{"formula": "β-tin nitride", "case": "(0001) facet, thickness t = 6.9 Å", "xc": "GGA-PBE", "⟨d_NN⟩ [Å]": 2.015, "film thickness (nucleus to nucleus) [Å]": 5.978, "shortest interatomic distance [Å]": 1.977}
{"formula": "tetragonal tungsten monoboride", "case": "(110) facet, thickness t = 4.4 Å", "xc": "GGA-PBE", "⟨d_NN⟩ [Å]": 2.046, "film thickness (nucleus to nucleus) [Å]": 2.755, "shortest interatomic distance [Å]": 1.801}
{"formula": "B2 cobalt aluminide", "sg": "Pm-3m", "case": "(110) facet, thickness t = 8.0 Å", "xc": "GGA-PBEsol", "⟨d_NN⟩ [Å]": 2.420, "film thickness (nucleus to nucleus) [Å]": 6.214, "shortest interatomic distance [Å]": 2.389}
{"formula": "Ni2SiO4", "sg": "Fd-3m", "xc": "HSE06", "calculated largest energy gap near the Fermi level [eV]": 4.649, "calculated highest occupied to lowest unoccupied eigenvalue gap [eV]": 4.649, "largest local spin magnetic moment μ_spin [μB]": 1.708, "lab value": "Ni2SiO4 (Pnma): ordered moment = 2.03 μB (for Ni, 2 K, neutron powder diffraction)"}
{"formula": "Ga3As2Sb", "sg": "P3m1", "case": "(11-20) surface, 8.3 Å film", "xc": "GGA-PBEsol", "ionisation energy [eV]": 4.82}
{"formula": "HfMoN2", "sg": "P-6", "xc": "MACE-MPA-0 (machine-learned potential)", "heat of formation [eV per atom]": -0.88}
{"formula": "Sn7Si5", "sg": "P3m1", "case": "Al replacing Sn (AlSn) (site 6 of 7), Al doping level: 14.3%", "xc": "MS2", "N(E) within ~0.4 eV of E_F [states/eV per atom]": 0.176}
{"formula": "Cd2SeTe", "sg": "P3m1", "case": "(11-20) facet, thickness t = 4.5 Å", "xc": "PBE+D3", "ionisation energy [eV]": 5.72}
{"formula": "γ-TiAl", "sg": "P4/mmm", "case": "neutral Ti vacancy, 32-atom cell, Ti-rich", "xc": "vdW-DF-cx", "remark": "doubtful: it includes the strain energy of another functional's geometry", "defect formation energy [eV]": 2.15}
{"formula": "Sc2GaAlN4", "sg": "P4/mmm", "xc": "GGA-PBEsol", "harmonic average of the effective mass of holes over crystal directions [m0]": 0.251, "Hill-averaged shear modulus G_H [GPa]": 160.7, "Young's modulus E in the Hill approximation [GPa]": 388.0, "c11 [GPa]": 466.0, "c12 [GPa]": 70.08}
{"formula": "BaSrCl4", "sg": "P4/mmm", "xc": "GGA-PBE", "calculated largest energy gap near the Fermi level [eV]": 5.164, "calculated highest occupied to lowest unoccupied eigenvalue gap [eV]": 5.164}
{"formula": "IrWO5", "sg": "Amm2", "case": "(110) surface, 6.8 Å film", "xc": "GGA-PBE", "⟨d_NN⟩ [Å]": 1.812, "film thickness (nucleus to nucleus) [Å]": 8.213, "shortest interatomic distance [Å]": 1.714}